[PBEsol] Cr₆AgSe₈ (space group R3̄): density of states N(E) averaged over approximately EF ± 0.4 eV = 0.680 states/eV per atom, modulus of rigidity (Hill average) = 23.76 GPa, E_VRH = 64.30 GPa, C11 = 91.95 GPa, C12 = 49.95 GPa, C13 = 50.30 GPa
[PET-OMat-S (machine-learned potential)] CuAu₂In₂ (space group P3̄m1): E_form = -0.13 eV/atom
[AM05] AlB2-type chromium diboride, +2% equibiaxial strain in (0001), other strain components zero: net spin moment = 0.10 μB per atom
[r²SCAN+D3(BJ)] tetragonal urea (CH₄N₂O), at a pressure of 6 GPa: me* = 0.74 m0
[LDA] Heusler TiFe₂Sn (space group Fm3̄m): V/N = 12.9 A^3/atom [experiment: volume = 14.01 Å³/atom (diffraction)]
[PET-MAD-S 1.6 (machine-learned potential)] Ta₆ZrRu (space group I4/mmm): wavenumber of the lowest-lying optical phonon at the Brillouin zone centre (negative if imaginary) = 88.65 cm^-1
[GAM] Hf₄CoNi₃Ge₄ (space group I4̄2m), under biaxial strain of +1% in the (001) plane: density of states N(E) averaged over approximately EF ± 0.4 eV = 0.634 states/eV per atom
[mBEEF] CoCuInSb (space group P2/m), -0.8% uniaxial strain along [010]: density of states N(E) averaged over approximately EF ± 0.2 eV = 0.485 states/eV per atom
[BEEF-vdW] CCl₃F₃Si (space group C2/m), at a pressure of 2 GPa: computed E_gap = 6.21 eV
[r2SCAN] PdAuAgSn₂ (space group P3m1): E_form = -0.11 eV/atom
[TASK] AgCdPS₄ (space group I4̄), lattice parameters set to NaCdPS₄ values: me* = 0.32 m0
[r²SCAN+D3(BJ)] GeAs₂S₂Te₂ (space group Pmm2), at a pressure of 0.5 GPa: V/N = 24.5 A^3/atom
[PET-OMat-S (machine-learned potential)] HfCo₂Ga (space group Fm3̄m): V/N = 13.6 A^3/atom
[PBEsol] FeCu₇ (space group Fm3̄m), lattice parameters set to FeIr₇ values: density of states N(E) averaged over approximately EF ± 0.2 eV = 0.998 states/eV per atom, spin polarisation near the Fermi level = -65.07 %, largest atomic spin magnetic moment = 2.851 μ_B
[PBEsol] Zr4Co3NiSi4 (space group I-42m), +1.5% biaxial strain in the (001) plane, other dimensions held (remark: doubtful: the smearing may have much effect on the result): spin polarisation near the Fermi level = -17.05 %, largest atomic spin magnetic moment = 0.492 μ_B
[PBEsol] W₂In₂C (space group P6₃/mmc): E_form = 0.13 eV/atom
[BEEF-vdW] UAl2 (space group Fd-3m): net spin moment = 0.97 μB per atom
[rev-vdW-DF2] GeSn₂S₃Se₃ (space group R3): E_form = -0.34 eV/atom
[PBEsol] Cd₃Mg₃S₄Se₂ (space group C2/m) (remark: doubtful): harmonic mean of the directional hole effective masses = 0.611 m0
[PBEsol+SOC] Fe3Pd5 (space group Cmmm), spins alternating (100) planes (remark: doubtful: it includes the strain energy of another functional's geometry): energy relative to the ferromagnetically initialized state = 27.38 meV per Fe atom
[PET-MAD-S 1.6 (machine-learned potential)] Nb₆CuP₂ (space group P6̄2m): E_form = -0.53 eV/atom
[PBEsol] VNiAs (space group Pnma): density of states N(E) averaged over approximately EF ± 0.4 eV = 0.891 states/eV per atom
[LDA] InBi₄Se₇ (space group P3̄m1): density of states N(E) averaged over approximately EF ± 0.4 eV = 0.244 states/eV per atom
[LDA] CdAl₂B₆ (space group P6/mmm): V/N = 9.1 A^3/atom
[MVS] BaMoWO6 (space group P-31m) (remark: doubtful: a missing or small moment may come from starting with too little spin, or none): net spin moment = 0.13 μB per atom
[r²SCAN+D3(BJ)] C₃NH₅I, sheet, lattice parameters set to C₃NH₅Br values: me* = 4.69 m0
[PBEsol] PtAuIn3 (space group P2/m): density of states N(E) averaged over approximately EF ± 0.2 eV = 0.287 states/eV per atom
[PBEsol] Pd3AgCu2Au2 (space group R3m): crystallographic density Dx = 13.38 g/cm3, average nearest-neighbor distance ⟨dNN⟩ = 2.607 Å, unit-cell parameter a = 4.376 Å, lattice parameter c = 21.29 Å, mean first-shell distance ⟨R⟩ for the Pd site = 2.820 Å
[r2SCAN] Be₄MgTe₅ (space group I4̄m2): crystallographic density Dx = 4.698 g/cm3, average nearest-neighbor distance ⟨dNN⟩ = 2.497 Å, unit-cell parameter a = 4.084 Å, average of the 4 shortest interatomic distances from the Mg site = 2.744 Å
[WC] SrPb₄Te₂Se₃ (space group Cm) (remark: doubtful: it includes the strain energy of another functional's geometry): E_form = -0.81 eV/atom
[r2SCAN] ordered CdS₀.₂₅Se₀.₇₅ (space group Pmm2): computed E_gap = 1.11 eV
[HSE06] palladium disulfide (space group Pnnm), +3.6% equibiaxial strain in (100), other strain components zero: density of states N(E) averaged over approximately EF ± 0.2 eV = 0.381 states/eV per atom